{"compound": "K3SrAm2O6", "space_group": "C2/m", "method": "r2SCAN", "V/N [Å3/atom]": 17.3}
{"compound": "Ta₅GaB₂", "space_group": "I4/mcm, No. 140", "method": "r2SCAN", "V/N [Å3/atom]": 14.3}
{"compound": "RhRuTaO₆", "space_group": "P4₂nm, No. 102", "method": "r2SCAN", "V/N [Å3/atom]": 11.0}
{"compound": "Pu(HF₂)F₂", "space_group": "Cmcm, No. 63", "method": "r2SCAN", "V/N [Å3/atom]": 13.9}
{"compound": "CeSiI", "space_group": "P-3m1", "method": "r2SCAN+rVV10", "V/N [Å3/atom]": 29.3}
{"compound": "Li₂AgGe", "space_group": "R-3m, No. 166", "experiment": "volume 15.20 Å³/atom (150 K, diffraction)", "method": "r2SCAN", "V/N [Å3/atom]": 15.2}
{"compound": "FrAs₄O₆At", "space_group": "P6/mmm, No. 191", "method": "r2SCAN+rVV10", "V/N [Å3/atom]": 20.3}
{"compound": "Ag₂Mn₃Cl₈", "space_group": "R-3m, No. 166", "method": "r2SCAN+U", "V/N [Å3/atom]": 23.6}
{"compound": "Tl₃LaY₂Se₆", "space_group": "C2/m, No. 12", "method": "r2SCAN+rVV10", "V/N [Å3/atom]": 29.6}
{"compound": "SrRhGa4", "space_group": "Cmcm", "method": "r2SCAN", "V/N [Å3/atom]": 19.3}
{"compound": "Ni₂RhIr₂", "space_group": "C2/m, No. 12", "method": "r2SCAN", "V/N [Å3/atom]": 12.7}
{"compound": "Co₈O₂(AsO₆)(AsO₄)₂", "space_group": "C2/m, No. 12", "method": "r2SCAN+U", "V/N [Å3/atom]": 10.8}
{"compound": "SrY₂Zn₃", "space_group": "P4/mmm, No. 123", "method": "r2SCAN", "V/N [Å3/atom]": 24.6}
{"compound": "BiUVO6", "space_group": "P-31c", "method": "r2SCAN+U", "V/N [Å3/atom]": 13.9}
{"compound": "CaAg₃", "space_group": "Pmmn, No. 59", "method": "r2SCAN", "V/N [Å3/atom]": 20.6}
{"compound": "MgNi₂O₃", "space_group": "P-3m1, No. 164", "method": "r2SCAN+U", "V/N [Å3/atom]": 9.2}
{"compound": "Y₂Ni₅Cu₅", "space_group": "Pmmm, No. 47", "method": "r2SCAN", "V/N [Å3/atom]": 13.8}
{"compound": "TiFeNiSn", "space_group": "F-43m, No. 216", "method": "r2SCAN", "V/N [Å3/atom]": 14.2}
{"compound": "CaAu₂BiSb", "space_group": "P2₁/m, No. 11", "method": "r2SCAN+rVV10", "V/N [Å3/atom]": 25.8}
{"compound": "Gd8CrTe13Cl", "space_group": "Cmc21", "experiment": "volume 28.62 Å³/atom (153 K, diffraction)", "method": "r2SCAN+rVV10", "V/N [Å3/atom]": 28.9}
{"compound": "Rb₂CuNiO₄", "space_group": "Fdd2, No. 43", "method": "r2SCAN+U", "V/N [Å3/atom]": 21.2}
{"compound": "MnSc₂NpO₈", "space_group": "Cmmm, No. 65", "method": "r2SCAN+U", "V/N [Å3/atom]": 11.8}
{"compound": "Ba2CaIr3O12", "space_group": "C2/m", "method": "r2SCAN", "V/N [Å3/atom]": 13.9}
{"compound": "Na3Np2SbTe6", "space_group": "C2/m", "method": "r2SCAN+rVV10", "V/N [Å3/atom]": 32.3}
{"compound": "TlBaUS₄", "space_group": "I4mm, No. 107", "method": "r2SCAN+rVV10", "V/N [Å3/atom]": 29.9}
{"compound": "CrRh3As4", "space_group": "Pm", "method": "r2SCAN", "V/N [Å3/atom]": 15.6}
{"compound": "BaCa(BO3)F", "space_group": "Cm", "method": "r2SCAN", "V/N [Å3/atom]": 14.7}
{"compound": "MgTlP", "space_group": "R-3m", "method": "r2SCAN+rVV10", "V/N [Å3/atom]": 25.0}
{"compound": "CuInGa", "space_group": "P4/nmm, No. 129", "method": "r2SCAN", "V/N [Å3/atom]": 18.4}
{"compound": "Na5SrCl7", "space_group": "Cmcm", "method": "r2SCAN", "V/N [Å3/atom]": 23.5}
{"compound": "In₆Br₅Cl", "space_group": "Immm, No. 71", "method": "r2SCAN+rVV10", "V/N [Å3/atom]": 29.6}
{"compound": "Ti₃TaPd₂", "space_group": "P4/mmm, No. 123", "method": "r2SCAN", "V/N [Å3/atom]": 16.3}